DFT results

crystal, symmetry, system, experimental value, theory, remark, result
AgLi3Ni3O8, "R-3m, #166", "biaxial ε∥ = +3%, (0001) plane", -, PBEsol, -, length of lattice vector a 6.016 Å; unit cell dimension c 13.84 Å; density 4.970 g/cm³; average nearest-neighbor distance 1.968 Å; minimum distance from Ni to its nearest neighbors 1.897 Å; d_max from Ni to its first coordination shell 2.104 Å
orthorhombic GeS, -, "biaxial ε∥ = +1.2%, (100) plane", "unstrained GeS (orthorhombic layered, Pnma): hole mass = 1.59 m_e (along b, 77 K, ARPES)", revPBE, -, orientationally averaged effective hole mass (harmonic average) 0.477 mₑ
AlB3N4, Pmm2, at 3 GPa, -, PET-OMAD-S+D3(BJ) (machine-learned potential), -, atomic volume 9 A^3/atom
Al2FeLaO6, "I-42m, #121", -, -, PBEsol, not the ground state, enthalpy of formation -2.6 eV per atom
Ba2HfO4, "I4/mmm, #139", pressurized to 4 GPa, -, LDA, -, atomic volume 16 A^3/atom
RuPd2NiSi4, Pm, -, -, PBEsol, -, density 7.465 g/cm³; average nearest-neighbor distance 2.369 Å; length of lattice vector a 5.607 Å; b-axis length 3.116 Å; unit cell dimension c 6.175 Å; lattice parameter β (conventional cell) 90.48 °
C2SiTi, "Cm, #8", pressurized to 3 GPa, -, PBE, -, length of lattice vector a 36.66 Å; b-axis length 3.192 Å; unit cell dimension c 5.577 Å; density 3.565 g/cm³; average nearest-neighbor distance 1.921 Å; minimum distance from Ti to its nearest neighbors 1.972 Å
SnHfS2Se2, -, sheet, -, RPBE, doubtful, work function 5.6 eV
CoH, "Fm-3m, #225", -, -, r²SCAN, -, theoretical electronic band gap 0.0 eV
ilmenite CdO3Sn, -, -, -, LDA, -, orientationally averaged effective hole mass (harmonic average) 2.447 mₑ
PbSi, "I-4m2, #119", at the lattice parameters of SiSn, -, PBE, -, theoretical electronic band gap 0.0 eV
CdZnS2, P3m1, +2.4% biaxial strain in the (10-10) plane, -, r²SCAN, -, electron effective mass m* 0.17 mₑ
Hf2W, "Cmmm, #65", -, -, PET-MAD-S 1.6 (machine-learned potential), -, enthalpy of formation 0.2 eV per atom
Ge2S5Sc2, "P-3m1, #164", -, -, HSE06, -, theoretical lowest direct bandgap 1.376 eV
AlIr3, "Pm-3m, #221", at the lattice parameters of Ir3In, -, r²SCAN, -, minimum optical phonon frequency ω_min at the Γ point (imaginary modes negative) 63.35 cm^-1
CdO2Zn, "Cm, #8", "initial space group Cm, form 2", -, r²SCAN, -, atomic volume 14 A^3/atom
IrTe2, P-3m1, -, -, PBE, doubtful: it includes the strain energy of another functional's geometry, ΔE relative to the pyrite structure -28.02 meV/atom
C7Si6Sn, "R3m, #160", pressurized to 4 GPa, -, PBE, -, theoretical electronic band gap 0.7 eV
C3Si2Ta, "P3m1, #156", "(0001)-plane biaxial strain: +1%, cell clamped out of plane", -, PET-OMat-S (machine-learned potential), -, elastic strain energy 3.520 meV/atom; mean biaxial stress (tension positive) 4.649 GPa
FK2O3P, "Pnma, #62", [100] axis strained uniaxially by +1.2%, "FK2O3P (Pnma): a = 7.543, b = 5.953, c = 10.16 Å (Structure determination, on the paper's own axes)", r²SCAN, -, length of lattice vector a 7.637 Å; b-axis length 5.917 Å; unit cell dimension c 10.03 Å; density 2.582 g/cm³; average nearest-neighbor distance 1.861 Å; minimum distance from P to its nearest neighbors 1.504 Å
Ga7AlN3As5, Cm, -, -, PBE+D3(BJ), -, mean density of states in a window of roughly ±0.4 eV centred on EF 0.108 states/eV per atom
Sb2SrZn2, "P-3m1, #164", -, volume = 27.06 Å³/atom (diffraction), PBE, -, atomic volume 28 A^3/atom
Co3RuSi4, "R3, #146", "biaxial ε∥ = +3%, (0001) plane", -, PBE, -, magnetization M 0.1 Bohr magnetons per atom
cubic CsSnI3, Pm-3m, -, "CsSnI3 (Pnma): volume = 43.59 Å³/atom (300 K, diffraction)", PBEsol, -, atomic volume 47 A^3/atom